Calculations on RuCoPtSi<sub>6</sub> (#44) with PET-OMat-S (machine-learned potential) (remark: doubtful: it relaxed to a cell whose proportions differ from the given one's by over 8%) yield a bulk modulus of 149 GPa. With MACE-MPA-0 (machine-learned potential), we obtain for Ni<sub>4</sub>Cu<sub>3</sub>Al<sub>7</sub> (#156) a bulk modulus of 112 GPa. With PET-OMat-S (machine-learned potential), we obtain for Fe<sub>3</sub>Zn (#221) a bulk modulus of 130 GPa. Calculations on Mg<sub>2</sub>Co<sub>3</sub>Pd<sub>3</sub>C<sub>2</sub> (#115) with MACE-MPA-0 (machine-learned potential) yield a bulk modulus of 142 GPa. With PET-OMat-S (machine-learned potential), we obtain for GdCoAgB<sub>2</sub> (#119) a bulk modulus of 145 GPa. With PET-MAD-S 1.6 (machine-learned potential), we obtain for GeSi<sub>5</sub>C<sub>5</sub>Sn (#8) a bulk modulus of 172 GPa. Calculations on As<sub>2</sub>Te<sub>3</sub> (#12) with MACE-MPA-0+D3(BJ) (machine-learned potential) yield a bulk modulus of 26 GPa. As measured, it has a bulk modulus of 24 GPa (powder, high-pressure X-ray diffraction). With DFT-PBEsol, we obtain for SnZrSi<sub>2</sub>O<sub>8</sub> (#119) a bulk modulus of 209 GPa.